Simulation summary

r2SCAN+rVV10 gives Ga$_{2}$Hf$_{3}$Ge$_{2}$SiTe (I$\bar{4}$m2) a magnetic moment of 0.00 μ_B/atom.

When KNbO3 (P4mm) is measured, the volume is 12.98 Å³/atom (diffraction). HSE06 predicts that KNbO3 (R3m) has an atomic volume of 29.4 Å³ per atom.

HSE06 predicts that CuYOS (P4/nmm) has an E$_{form}$ of -2.20 eV per atom.

r2SCAN predicts that the (0001) surface of RhTi3Se6 (P-31m) has a r²SCAN adsorption energy E$_{ads}$ of molecularly adsorbed H$_{2}$ of -0.40 eV.

r2SCAN gives neutral V$_\text{O}$ in Nb$_{2}$Ru$_{2}$LaSrBa$_{2}$O$_{12}$ (P4$_{2}$/nnm) (O-rich chemical potentials) a ΔE$_{f}$ of 5.01 eV.

r2SCAN gives AlLiSiO$_{4}$ (Pnma) a modulus of rigidity (G) of 105 GPa and an E of 255 GPa.

r2SCAN+rVV10 gives Zr$_{5}$TlB$_{8}$Bi (P3m1) an E$_{form}$ of -0.87 eV per atom.

r2SCAN predicts that Al$_{3}$RuSc$_{2}$ (P6$_{3}$/mmc) has a modulus of rigidity (G) of 75 GPa and an E of 187 GPa.

r2SCAN predicts that Al$_{2}$RuCa(010) (Cmcm) has an E$_{vac}$ − E$_{F}$ of 2.26 eV.

r2SCAN gives Ni$_{12}$Ta$_{4}$C (Cmmm) (ISPIN = 1) an atomic volume of 11.8 Å³ per atom.

r2SCAN+rVV10 predicts that Zn$_{3}$As$_{2}$Se$_{6}$ (I$\bar{4}$3m) has a density of 4.67 g/cm3, a decomposition energy (negative if stable) of 31 meV atom⁻¹ and an atomisation energy per atom of 2.96 eV per atom.

r2SCANh predicts that SrZr4N6 (P2/m) has a magnetic moment of 0.00 μ_B/atom.

In the lab, MnWO4 (P2/c) shows an ordered moment of 4.42 μB (for Mn). r2SCAN+U predicts that manganese tungsten oxide (C2/m) has a largest atom-resolved magnetic moment of 4.19 Bohr magnetons, a saturation magnetic polarisation J$_{s}$ of 0.00 T and a magnetic energy difference ΔE = E$_{other}$ − E$_{FM}$ (lowest-energy other order) of -3 meV per magnetic atom.

r2SCAN+rVV10 predicts that GaCuTeSe (I2$_{1}$2$_{1}$2$_{1}$) has a magnetic moment of 0.00 μ_B/atom.

r2SCAN+rVV10 gives the (100) surface of CsAgZrTe2S (Pnma) an E$_{vac}$ − E$_{VBM}$ of 1.67 eV.

r2SCAN gives MnSi$_{2}$ (Fddd) an E$_{form}$ of -0.11 eV per atom.

HSE06 gives Mo$_{7}$HgSi$_{14}$N$_{28}$ (P$\bar{6}$m2) a calculated electronic band gap of 0.00 eV.

When PtHf (Cmcm) is measured, the formation enthalpy is -226 kJ/mol (experimental value quoted from Gachon et al.). r2SCAN gives B33 PtHf an E$_{form}$ of -1.22 eV per atom.

HSE06 predicts that Ta$_{2}$Ba$_{4}$K$_{3}$Cs$_{3}$O$_{12}$ (F222) has a calculated smallest valence-to-conduction band separation at the same k-point of 4.28 eV.

HSE06 predicts that Sn$_{2}$NaKO$_{2}$F$_{6}$ (Pnma) has a magnetic moment of 0.00 μ_B/atom.

Experiment gives GeO2 (rutile, P42/mnm) a band gap of 4.68 eV. r2SCANh gives α-PbO2-type GeO$_{2}$ a calculated electronic band gap of 3.94 eV.

r2SCAN gives interstitial C in Tm3Ni6Zn2 (Im-3m) (remark: 4f moments left out) an interstitial carbon binding energy of 0.83 eV, a ΔV on adding one C atom of -4.3 Å^3 and a total magnetic moment of the cell with one extra C atom relative to the pristine cell of 0.00 Bohr magnetons.

DD-RSH-CAM with spin-orbit coupling gives BaAg2SiS4 (I-42m) a calculated lowest direct band-to-band transition energy minus band gap in DD-RSH-CAM of 0.46 eV.

PBE0 predicts that Ba23Sr6ZnO30 (P1) has a magnetic moment of 0.00 μ_B/atom.

r2SCAN+D4 predicts that GeSeS (P2$_{1}$/c) has a bulk elastic modulus of 16 GPa.

r2SCAN predicts that Ta$_{2}$BaSe$_{4}$ (Pbcm) has an E$_{form}$ of -1.30 eV per atom.

r2SCAN gives Pd$_{16}$B$_{3}$(310) (C2/c) (remark: on (310), C next to Pd, O to B) a r2SCAN CO$_{2}$* dissociation barrier of 0.10 eV.

HSEsol predicts that Ga$_{15}$CdAs$_{15}$Po (Cm) has an atomic volume of 23.1 Å³ per atom.

r2SCAN+rVV10 predicts that KPtGa2 (P-3m1) has an atomic volume of 26.6 Å³ per atom.

r2SCAN gives Ir$_{2}$Rh$_{2}$Si$_{3}$As (P2$_{1}$/c) a magnetic moment of 0.00 μ_B/atom.

HSE06 gives Y$_{2}$CsAsTe$_{2}$ (P$\bar{3}$m1) a calculated smallest valence-to-conduction band separation at the same k-point of 2.01 eV and a calculated E$_{g}$^SOC of 0.58 eV.

HSE06 predicts that PdSeO3 (P21/m) has a calculated smallest valence-to-conduction band separation at the same k-point of 3.22 eV.